{"compound": "ZrZn16", "space_group": "Cmcm", "method": "r²SCAN", "cell volume per atom [Å³ per atom]": 14.9}
{"compound": "monoclinic C3H8O6P2Zn", "space_group": "P2_1/c, #14", "experiment": "volume = 9.81 Å³/atom (100 K, diffraction)", "method": "r2SCAN+rVV10", "cell volume per atom [Å³ per atom]": 9.5}
{"compound": "K6Sn3As5", "space_group": "Pmmn", "experiment": "volume = 31.00 Å³/atom (diffraction)", "method": "r2SCAN+rVV10", "cell volume per atom [Å³ per atom]": 30.6}
{"compound": "NbRhSb", "space_group": "F-43m", "method": "r²SCAN", "cell volume per atom [Å³ per atom]": 19.8}
{"compound": "tetragonal InSr2Zn", "space_group": "P4/mmm, #123", "method": "r²SCAN", "cell volume per atom [Å³ per atom]": 31.7}
{"compound": "rhombohedral AlIrLaZn", "space_group": "R3m, #160", "method": "r²SCAN", "cell volume per atom [Å³ per atom]": 21.2}
{"compound": "monoclinic Mo5Nb5W2", "space_group": "C2/m, #12", "method": "r²SCAN", "cell volume per atom [Å³ per atom]": 16.5}
{"compound": "tetragonal AgCl6Cs2Sn", "space_group": "I4/mmm, #139", "method": "r2SCAN+rVV10", "cell volume per atom [Å³ per atom]": 29.0}